Calculated properties

crystal	space group	system	functional	result	experimental value
trigonal Cd₅ZnS₅Te	P3m1	-	PBEsol	G_H 16.22 GPa; isotropic Young's modulus in the Voigt–Reuss–Hill (VRH) scheme 44.50 GPa; elastic tensor component C11 78.08 GPa; elastic tensor component C12 47.87 GPa; elastic tensor component C13 42.58 GPa; elastic tensor component C33 99.38 GPa	-
monoclinic CaCdAs	C2/m	-	PBEsol	G_H 24.87 GPa; isotropic Young's modulus in the Voigt–Reuss–Hill (VRH) scheme 64.06 GPa; Poisson's ratio (Hill) 0.288; longitudinal sound speed in the polycrystalline material 4.063 km/s; shear sound speed (polycrystalline) 2.218 km/s	-
Y5CoHg4	P4/mmm	-	PET-OMat-S (machine-learned potential)	G_H 26.99 GPa; isotropic Young's modulus in the Voigt–Reuss–Hill (VRH) scheme 71.44 GPa; elastic tensor component C11 105.7 GPa; elastic tensor component C12 49.60 GPa; elastic tensor component C13 51.78 GPa; elastic tensor component C33 90.46 GPa	-
trigonal Pb₃Nb₂TiO₉	P-3m1	-	MACE-MPA-0 (machine-learned potential)	G_H 54.24 GPa; isotropic Young's modulus in the Voigt–Reuss–Hill (VRH) scheme 146.6 GPa; elastic tensor component C11 236.4 GPa; elastic tensor component C12 126.4 GPa; elastic tensor component C13 132.1 GPa; elastic tensor component C33 222.4 GPa	-
cubic La₃RuSi	Pm-3m	-	PET-OMAD-S (machine-learned potential)	G_H 12.03 GPa; isotropic Young's modulus in the Voigt–Reuss–Hill (VRH) scheme 33.57 GPa; elastic tensor component C11 88.81 GPa; elastic tensor component C12 35.42 GPa; elastic tensor component C44 6.59 GPa; Poisson's ratio (Hill) 0.395	-
orthorhombic TiMoN₂	Pmm2	-	PET-MAD-S 1.6 (machine-learned potential)	G_H 193.0 GPa; isotropic Young's modulus in the Voigt–Reuss–Hill (VRH) scheme 460.6 GPa; Poisson's ratio (Hill) 0.193; longitudinal sound speed in the polycrystalline material 8.360 km/s; shear sound speed (polycrystalline) 5.154 km/s; θ_D from the mean sound velocity 790.5 K	-
monoclinic Zr₂Hf₂S₇Se	Cm	-	MACE-MPA-0 (machine-learned potential)	G_H 23.67 GPa; isotropic Young's modulus in the Voigt–Reuss–Hill (VRH) scheme 58.57 GPa; Poisson's ratio (Hill) 0.237; longitudinal sound speed in the polycrystalline material 3.773 km/s; shear sound speed (polycrystalline) 2.214 km/s; θ_D from the mean sound velocity 252.8 K	-
trigonal TaTi₂O₆	P-31c	-	MACE-MPA-0 (machine-learned potential)	G_H 90.71 GPa; isotropic Young's modulus in the Voigt–Reuss–Hill (VRH) scheme 233.9 GPa; max. Γ phonon freq. (computed cell) 647.9 cm⁻¹; total energy with respect to the P-31m configuration with 67% unlike-atom pairs 49.98 meV atom⁻¹; Poisson's ratio (Hill) 0.289; longitudinal sound speed in the polycrystalline material 6.998 km/s	-
trigonal RbCrSe₂O₈	P-3	-	CHGNet 0.3.0 (machine-learned potential)	G_H 13.09 GPa; isotropic Young's modulus in the Voigt–Reuss–Hill (VRH) scheme 32.87 GPa; elastic tensor component C11 49.98 GPa; elastic tensor component C12 17.37 GPa; elastic tensor component C13 13.65 GPa; elastic tensor component C33 25.13 GPa	-
trigonal Hf₃TaBi₂As₂	P3m1	-	PET-OMAD-S (machine-learned potential)	G_H 50.78 GPa; isotropic Young's modulus in the Voigt–Reuss–Hill (VRH) scheme 132.6 GPa; elastic tensor component C11 149.9 GPa; elastic tensor component C12 85.66 GPa; elastic tensor component C13 97.60 GPa; elastic tensor component C33 165.9 GPa	-
tetragonal CrMnNi₆	P4/mmm	-	PET-OMat-S (machine-learned potential)	G_H 95.83 GPa; isotropic Young's modulus in the Voigt–Reuss–Hill (VRH) scheme 244.6 GPa; elastic tensor component C11 260.2 GPa; elastic tensor component C12 144.1 GPa; elastic tensor component C13 142.2 GPa; elastic tensor component C33 262.3 GPa	-
monoclinic Nb₂Mo₂Cr₆CoNi	P2/m	-	MACE-MPA-0 (machine-learned potential)	G_H 78.51 GPa; isotropic Young's modulus in the Voigt–Reuss–Hill (VRH) scheme 207.8 GPa; Poisson's ratio (Hill) 0.323; longitudinal sound speed in the polycrystalline material 5.970 km/s; shear sound speed (polycrystalline) 3.052 km/s; θ_D from the mean sound velocity 430.2 K	-
cubic HfO₂	Fm-3m	on the lattice of NpO2	r2SCAN	G_H 48.73 GPa; isotropic Young's modulus in the Voigt–Reuss–Hill (VRH) scheme 124.9 GPa; elastic tensor component C11 343.8 GPa; elastic tensor component C12 -28.71 GPa; elastic tensor component C44 10.41 GPa	unstrained HfO2 (P21/c): shear modulus 109.2 GPa (powder, sonic resonance at room temperature), Young's modulus 283.6 GPa (powder, sonic resonance at room temperature)
orthorhombic BaCaCdP₂	Cmc2₁	-	PET-OMat-S (machine-learned potential)	G_H 28.54 GPa; isotropic Young's modulus in the Voigt–Reuss–Hill (VRH) scheme 70.47 GPa; Poisson's ratio (Hill) 0.235; longitudinal sound speed in the polycrystalline material 4.365 km/s; shear sound speed (polycrystalline) 2.570 km/s; θ_D from the mean sound velocity 282.5 K	-
trigonal InGa₃As₃Sb	P3m1	-	PBEsol	G_H 31.41 GPa; isotropic Young's modulus in the Voigt–Reuss–Hill (VRH) scheme 80.07 GPa; elastic tensor component C11 102.4 GPa; elastic tensor component C12 42.60 GPa; elastic tensor component C13 28.70 GPa; elastic tensor component C33 128.2 GPa	-
tetragonal ZrTi₂Si₃	I4/mmm	-	SevenNet-l3i5 (machine-learned potential)	G_H 44.83 GPa; isotropic Young's modulus in the Voigt–Reuss–Hill (VRH) scheme 119.2 GPa; elastic tensor component C11 153.2 GPa; elastic tensor component C12 101.3 GPa; elastic tensor component C13 83.79 GPa; elastic tensor component C33 209.3 GPa	-
monoclinic AlSCl	P2₁/m	-	PBEsol+D3	G_H 12.85 GPa; isotropic Young's modulus in the Voigt–Reuss–Hill (VRH) scheme 32.54 GPa; Poisson's ratio (Hill) 0.266	-
Rb2FeSe2	Ibam	-	r2SCAN	G_H 9.32 GPa; isotropic Young's modulus in the Voigt–Reuss–Hill (VRH) scheme 24.60 GPa; largest local magnetic moment (spin contribution) 3.440 Bohr magnetons; Poisson's ratio (Hill) 0.320; longitudinal sound speed in the polycrystalline material 2.966 km/s; shear sound speed (polycrystalline) 1.526 km/s	-
cubic Mg₂Pd₆B	Fm-3m	-	PET-MAD-S 1.6 (machine-learned potential)	G_H 54.69 GPa; isotropic Young's modulus in the Voigt–Reuss–Hill (VRH) scheme 144.4 GPa; elastic tensor component C11 197.3 GPa; elastic tensor component C12 102.5 GPa; elastic tensor component C44 60.16 GPa; Poisson's ratio (Hill) 0.321	-
MnNi3Co3Pt	P4mm	-	PET-OMat-S (machine-learned potential)	G_H 89.04 GPa; isotropic Young's modulus in the Voigt–Reuss–Hill (VRH) scheme 226.4 GPa; elastic tensor component C11 244.2 GPa; elastic tensor component C12 135.4 GPa; elastic tensor component C13 124.9 GPa; elastic tensor component C33 228.4 GPa	-
monoclinic Pt₂NiAg₃	C2/m	-	EAM (force field)	G_H 56.05 GPa; isotropic Young's modulus in the Voigt–Reuss–Hill (VRH) scheme 151.8 GPa; Poisson's ratio (Hill) 0.354; longitudinal sound speed in the polycrystalline material 4.157 km/s; shear sound speed (polycrystalline) 1.977 km/s; θ_D from the mean sound velocity 269.0 K	-
rhombohedral Co₂TiCu₂	R-3m	-	SevenNet-0 (machine-learned potential)	G_H 17.03 GPa; isotropic Young's modulus in the Voigt–Reuss–Hill (VRH) scheme 48.37 GPa; elastic tensor component C11 121.6 GPa; elastic tensor component C12 70.60 GPa; elastic tensor component C13 98.34 GPa; elastic tensor component C33 186.8 GPa	-
orthorhombic FePt₂Pd	Pmmm	-	EAM (force field)	G_H 66.55 GPa; isotropic Young's modulus in the Voigt–Reuss–Hill (VRH) scheme 183.7 GPa; Poisson's ratio (Hill) 0.380; longitudinal sound speed in the polycrystalline material 4.551 km/s; shear sound speed (polycrystalline) 2.002 km/s; θ_D from the mean sound velocity 280.4 K	-
Mg4Ge4Te3SSe4	P1	-	PET-OMat-S (machine-learned potential)	G_H 21.20 GPa; isotropic Young's modulus in the Voigt–Reuss–Hill (VRH) scheme 54.14 GPa; Poisson's ratio (Hill) 0.277; longitudinal sound speed in the polycrystalline material 3.771 km/s; shear sound speed (polycrystalline) 2.094 km/s; θ_D from the mean sound velocity 240.7 K	-